Computed values

Formula & Space group & System & Theory & Remark & Result & observed \\
\hline
HgPt$_2$Te$_3$ & #164 & (0001) plane strained biaxially by -3%, remaining dimensions unchanged & GGA-PBEsol & - & density of states within about 0.4 eV of the Fermi level 0.246 states/eV per atom; energy relative to the unstrained cell 22.55 meV/atom; mean in-plane stress, positive in tension -5.339 GPa & - \\
rutile O$_2$Sn & #136 & -2% [001] uniaxial strain & rigid-ion Morse (force field) & without LO-TO splitting & highest zone-center phonon 862 cm-1 & unstrained O2Sn (rutile, P42/mnm): highest zone-centre phonon 777 cm⁻¹ (single crystal, B2g mode) \\
Cu2GaScO4 & P-3m1 & - & MACE-MPA-0 (machine-learned potential) & - & formation energy -1.97 eV/atom & - \\
Au$_3$CuNi$_2$Sn$_2$ & #38 & - & GGA-PBEsol & - & formation energy -0.02 eV/atom & - \\
MgAl2 & Fd-3m & +0.75% biaxial strain in the (001) plane & SCAN & - & density of states within about 0.2 eV of the Fermi level 0.332 states/eV per atom; energy relative to the unstrained cell 0.578 meV/atom; mean in-plane stress, positive in tension 0.739 GPa & - \\
GeMn$_2$O$_4$ & #227 & - & GGA-PBE & not the ground state & magnetic moment 1.41 μB/atom & - \\
Au$_2$PbS$_3$ & #9 & -0.5% [010] uniaxial strain & GGA-PBE & - & longest distance from Au to its first shell of neighbours 2.313 Å & - \\
Ga2AlSb3 & Imm2 & at 6 GPa & PET-MAD-S 1.6+D3(BJ) (machine-learned potential) & - & lowest optical phonon at the zone centre (negative if imaginary) 48.47 cm⁻¹ & - \\
orthorhombic Ca$_3$Mn$_2$O$_7$ & #36 & -1.5% [001] uniaxial strain & mBJ & - & magnetic moment 0.50 μB/atom & - \\
O$_8$Si$_2$TaY & #119 & shear strain of +3% between the [001] and [110] directions & SevenNet-0 (machine-learned potential) & - & energy relative to the unstrained cell 2.384 meV/atom; shear stress 2.251 GPa & - \\
ordered W$_{0.5}$Mo$_{1.5}$NiPt & #25 & - & PET-OMat-S (machine-learned potential) & - & lowest optical phonon at the zone centre (negative if imaginary) 89.19 cm⁻¹ & - \\
Au & #225 & - & r²SCAN & - & density of states within about 0.2 eV of the Fermi level 0.272 states/eV per atom; mean Fermi velocity 14.16 10⁵ m/s; shear modulus (Hill average) 18.36 GPa; Young's modulus (Hill average) 53.00 GPa; elastic constant C11 169.4 GPa; elastic constant C12 147.6 GPa & shear modulus 27.5 GPa, Young's modulus 81 GPa (fcc), C11 191 GPa (cubic, 298 K), C12 157 GPa (fcc, single crystal, 298 K) \\
rock-salt NTi & - & - & GGA-PBE & doubtful & mean Fermi velocity 7.044 10⁵ m/s & - \\
Hf2S3Se & - & sheet & r²SCAN & - & electron affinity 5.02 eV & - \\
ordered Al$_{0.5}$Ga$_{0.5}$N & #156 & - & PBE0@PBE & - & calculated band gap 4.64 eV & - \\
MnO$_8$Pd$_6$ & #225 & - & GGA-PBE & doubtful & formation energy -0.37 eV/atom & - \\
MoN$_2$Nb & #25 & fixed WMoN$_2$ cell & GGA-PBEsol & - & calculated band gap 0.00 eV & - \\
LaTaO4 & C2/c & - & HSE03 & - & calculated band gap 5.35 eV & - \\
ORbSeTi & #25 & - & GGA-PBEsol & - & magnetic moment 0.25 μB/atom & - \\
GeMnO$_3$ & #161 & (0001)-plane biaxial strain: -1.2% & RPBE & - & largest spin moment on one atom 4.403 μB & unstrained GeMnO3 (orthopyroxene (enstatite type), Pbca): ordered moment 4.37 μB (for Mn, 1.1 K, first Mn sublattice, neutron diffraction) \\
PbSe & - & sheet, +1.2% biaxial strain in its plane & HSEsol & - & calculated smallest direct gap 1.838 eV & - \\
AsGa$_3$PSb & #156 & - & PET-MAD-S 1.6 (machine-learned potential) & without LO-TO splitting & highest zone-center phonon 342 cm-1 & - \\
InAlSb2 & Ima2 & - & GGA-PBEsol & - & energy relative to the P-4m2 order 3.160 meV/atom & - \\
KLaSn2O6 & Fm-3m & - & r²SCAN & - & formation energy -2.28 eV/atom & - \\
C$_6$SiSn$_5$ & #157 & - & GGA-PBEsol & - & calculated smallest direct gap 1.504 eV & - \\
B3 BeS & - & - & PET-OMAD-S (machine-learned potential) & - & bulk modulus 93 GPa & bulk modulus 105 GPa \\
MgO$_3$Zn$_2$ & #8 & - & HSE06@PBE & - & calculated smallest direct gap 3.151 eV & MgO3Zn2 (alloy, P63mc): band gap 3.99 eV (film, optical transmission) \\
Ga$_{10}$HfMn$_2$Sr & #47 & (001)-plane biaxial strain: +1.2% & GGA-PBEsol & - & density of states within about 0.4 eV of the Fermi level 0.617 states/eV per atom & - \\
As$_2$K$_2$S$_6$Sn & #147 & - & rev-vdW-DF2 & - & volume 25.6 Å³/atom & volume 25.59 Å³/atom (293 K, diffraction) \\
In$_3$Na$_5$O$_4$ & #12 & - & MACE-MPA-0 (machine-learned potential) & - & volume 19.6 Å³/atom & - \\
ordered In$_{0.5}$Ga$_{0.5}$P & #115 & fixed InGaAs$_2$ cell & r²SCAN & - & elastic constant C33 85.91 GPa; elastic constant C44 47.24 GPa; Poisson's ratio (Hill average) 0.163; longitudinal speed of sound in a polycrystal 4.915 km/s; transverse speed of sound in a polycrystal 3.119 km/s; elastic Debye temperature 346.8 K & - \\
In$_2$MgS$_6$Ti & #146 & fixed MgBi$_2$TiS$_6$ cell & GGA-PBEsol & - & lowest optical phonon at the zone centre (negative if imaginary) 65.79 cm⁻¹ & - \\